Crystal, Space group, Case, Theory, Result, experimental value
wurtzite ZnO, P63mc, -, PBEsol, single-crystal elastic constant C33 216.3 GPa; single-crystal elastic constant C44 35.28 GPa; Poisson's ratio (Voigt–Reuss–Hill average) 0.377; longitudinal wave speed c_L in a polycrystal 5.903 km/s; S-wave velocity of the polycrystalline material 2.624 km/s; elastic Debye temperature θ_D 387.3 K, "C33 = 209.5 GPa (300 K), C44 = 42.47 GPa, Poisson's ratio = 0.358 (single crystal), longitudinal speed of sound = 6400 m/s, or 6.4 km/s (hexagonal, point group 6mm, single crystal, extensional mode), transverse speed of sound = 2.857 km/s (wurtzite, single crystal, 298 K, Hill average from single-crystal constants, ultrasonic pulse), Debye temperature = 416 K (wurtzite, calorimetric, low-temperature limit)"
rutile SnO2, P42/mnm, started as Pnnm, PBEsol, single-crystal elastic constant C33 402.8 GPa; single-crystal elastic constant C44 89.11 GPa; energy difference ΔE vs. the rutile-type polymorph 0.000 meV atom⁻¹; Poisson's ratio (Voigt–Reuss–Hill average) 0.300, "C33 = 449.6 GPa (single crystal), C44 = 103.1 GPa (single crystal, 300 K), Poisson's ratio = 0.291 (polycrystal, 293 K)"
LaKO₂, "R3̄m, rhombohedral", -, BLYP, single-crystal elastic constant C33 93.19 GPa; single-crystal elastic constant C44 24.51 GPa; Poisson's ratio (Voigt–Reuss–Hill average) 0.256; longitudinal wave speed c_L in a polycrystal 5.100 km/s; S-wave velocity of the polycrystalline material 2.920 km/s; elastic Debye temperature θ_D 358.3 K, -
Al₂GaN₃, "P3m1, trigonal", -2% biaxial strain parallel to (0001), PBEsol, single-crystal elastic constant C33 463.7 GPa; single-crystal elastic constant C44 92.31 GPa; energy relative to the unstrained structure 13.90 meV atom⁻¹; average in-plane stress (tensile positive) -10.21 GPa; Poisson's ratio (Voigt–Reuss–Hill average) 0.283; longitudinal wave speed c_L in a polycrystal 9.261 km/s, -